| compound | symmetry | case | functional | volume [Å³ per atom] | lab value |
|---|---|---|---|---|---|
| SiCO4 | C2 | at 7.5 GPa | PBEsol | 11.0 | - |
| In4SbAs2P | P-42m | (110) biaxial strain, ε = -2% | PBEsol | 28.3 | - |
| KLaZr2O6 | P4/mmm | - | LDA | 13.6 | - |
| WSTe | R3m | - | PBE+D3(BJ) | 20.0 | - |
| zincblende ZnS | F-43m | (110) biaxial strain, ε = -1.5% | PBEsol | 18.9 | unstrained ZnS (F-43m): volume = 19.09 Å³/atom (diffraction) |
| hcp V | P6_3/mmc | - | PBE | 13.9 | V (Im-3m): volume = 13.86 Å³/atom (diffraction) |
| TiSi5N8 | I-4 | - | PET-OMat-S+D3(BJ) (machine-learned potential) | 10.1 | - |
| BiSn | Fm-3m | - | LDA | 29.7 | - |
| CoNiCuIn | F-43m | - | PBEsol | 12.8 | - |
| FeCoNi | Imm2 | - | MEAM (force field) | 11.4 | - |
| MgSc6HfO12 | C2 | (001) biaxial strain, ε = -1.5% | PBE | 14.1 | - |
| ZrTi4Nb3N8 | R3m | - | LDA | 9.9 | - |
| Li3V3S5Se | Cm | - | PET-OMAD-S (machine-learned potential) | 14.6 | - |
| GaBP2 | P3m1 | - | PET-MAD-S 1.6 (machine-learned potential) | 15.7 | - |
| AgCuAl3 | P3m1 | - | PET-OMat-S (machine-learned potential) | 16.6 | - |
| Sc2AgAl | F-43m | - | PBE | 19.9 | - |
| HfTi3Si8 | Amm2 | - | r²SCAN | 14.7 | - |
| InGaAlP3 | P3m1 | - | PBEsol | 21.9 | - |
| Fe3Co2Ni | P-3m1 | (0001) biaxial strain, ε = +1.5% | EAM (force field) | 11.7 | - |
| In3PAs2 | P3m1 | +1% uniaxial strain along [0001] | PBE | 28.7 | - |
| SiGe | P-3m1 | (11-20) biaxial strain, ε = +1.6% | Tersoff (force field) | 21.8 | - |
| rocksalt TiN | Fm-3m | - | PBE | 9.6 | volume = 9.51 Å³/atom (diffraction) |
| TiSi | Cmmm | ε_[001] = -2.4%, uniaxial | LDA | 13.8 | - |
| InGaSb2 | P3m1 | (0001) biaxial strain, ε = -2% | PET-OMat-S (machine-learned potential) | 32.3 | - |